Simulation summary

Compound & Symmetry & System & Functional & Remark & Result & measured \\
\hline
monoclinic O2 Si1(010) & Cc & - & r2SCAN meta-GGA & - & surface energy 1.32 J/m² & O2 Si1 (phase not stated): mean surface energy = 0.287 J/m² (surface free energy in vacuo) \\
PbNd3Sn3TaO14 & P3121 & - & r2SCAN meta-GGA & - & volume 13.7 Å³ per atom & - \\
tetragonal Tl$_{2}$Pd$_{5}$Se$_{6}$ (thallium palladium selenide) & P4$_{2}$/mnm & temperature: 300 & r2SCAN meta-GGA & without scattering by electrons; metallic, and in good metals electrons carry most of the heat; the lattice part leaves out scattering by electrons, so may be too high & lattice thermal conductivity in its best direction at 300 K by the Boltzmann equation in r2SCAN 1.13 W/(m K); mean lattice thermal conductivity with one isotope of each element at 300 K by the Boltzmann equation in r2SCAN 1.13 W/(m K); lattice thermal conductivity along a at 300 K by the Boltzmann equation in r2SCAN 1.13 W/(m K); lattice thermal conductivity along b at 300 K by the Boltzmann equation in r2SCAN 1.13 W/(m K); lattice thermal conductivity along c at 300 K by the Boltzmann equation in r2SCAN 1.10 W/(m K) & - \\
rhombohedral Al$_{3}$CrO$_{6}$ (aluminum chromium oxide) & R3 & - & r2SCAN meta-GGA & - & bulk modulus 251 GPa & - \\
orthorhombic Al2 Be1 Ge1 N4 & Pmn2$_{1}$ & - & DD-RSH-CAM with spin-orbit coupling & - & calculated excess of the least direct gap over the band gap by DD-RSH-CAM 0.00 eV & - \\
orthorhombic LuCuZnAs$_{2}$ (lutetium copper zinc arsenide) & Pnma & (301) facet & r2SCAN meta-GGA & perhaps lowered by a distortion & surface energy 0.68 J/m² & - \\
monoclinic B2 Be2 O5 & Cm & - & r2SCAN meta-GGA & - & net magnetic moment 0.00 μB per atom & - \\
CaTi2SnO6 & R3 & - & Meep, on r²SCAN with the gap of HSE06 & - & efficiency of a flat lens's zone at 633 nm 61 % & - \\
hexagonal Ca2 Cu2 S1 Si2 Y1 & P6$_{3}$/mmc & - & r2SCAN meta-GGA & - & formation energy -1.04 eV per atom & - \\
Nb13Ge3 & Fm-3 & (111) surface & r2SCAN meta-GGA & - & surface energy 2.25 J/m² & - \\
orthorhombic Fe$_{4}$O$_{5}$ (iron oxide) & Cmcm & - & r²SCAN+U & - & shear modulus 69 GPa; Young's modulus 186 GPa & - \\
tetragonal Li$_{2}$La$_{2}$Y$_{4}$Ga intermetallic & I4/mmm & - & r2SCAN meta-GGA & the magnetic order is undecided & largest atomic moment 0.34 μB; magnetisation 0.00 T; size of the spin polarisation at Fermi level 0.00 %; lead of parallel spins over the best other order -4 meV per magnetic atom & - \\
monoclinic Ge3 S2 Se1 & P2$_{1}$/m & - & r²SCAN+rVV10 & - & formation energy -0.25 eV per atom & - \\
rhombohedral Ag2 Cr3 Hf4 O24 Si3 & R32 & - & r2SCAN meta-GGA & - & electronic permittivity 3.76; lowest optical vibration 29 cm⁻¹; highest vibration at Γ, with the longitudinal shift 1115 cm⁻¹; largest principal refractive index 1.96; largest principal Born charge of Hf 6.30 e & - \\
rhombohedral Sb1 Te2 Tl1 & R-3m & - & rev-vdW-DF2 & - & volume 33.8 Å³ per atom & volume = 32.93 Å³/atom (diffraction) \\
trigonal I3 P1 Sb2 Te3 & P31m & - & rev-vdW-DF2 & - & volume 34.5 Å³ per atom & - \\
hexagonal LaSi$_{2}$ (lanthanum silicide) & P6/mmm & - & anisotropic Eliashberg theory in PBEsol & - & superconducting temperature by anisotropic Eliashberg theory 10.5 K & LaSi2 (I41/amd): superconducting temperature = 2.3 K (from the heat capacity) \\
rhombohedral As1 Ga1 Ge2 Ni4 Zr4 & R3m & - & r2SCAN meta-GGA & - & density 7.32 g/cm³; energy above competing phases 41 meV/atom; cohesive energy 5.39 eV/atom & - \\
Li2PbNiO4 & P2/c & - & r²SCAN+U & - & largest atomic moment 1.69 μB; magnetisation 0.00 T; lead of parallel spins over the best other order -1 meV per magnetic atom & - \\
hexagonal MgAl intermetallic & P-6m2 & - & r2SCAN meta-GGA & - & density 2.25 g/cm³; cohesive energy 2.59 eV/atom; states at Fermi level 0.418 per eV per atom & - \\
Cd4OS3 & Pmn21 & - & r2SCAN meta-GGA & - & formation energy -0.89 eV per atom & - \\
rhombohedral Al3 As3 Ge2 & R3m & - & HSE06 hybrid DFT & - & calculated band gap 1.48 eV & - \\
tetragonal MgPt$_{2}$Be$_{2}$ intermetallic & P4$_{2}$/mnm & - & DFT (PBEsol) & - & formation energy -0.76 eV per atom & - \\
hexagonal Cu$_{3}$In$_{2}$GaO$_{6}$ (copper indium gallium oxide) & P6$_{3}$/mcm & - & r²SCAN+U & - & volume 12.7 Å³ per atom & - \\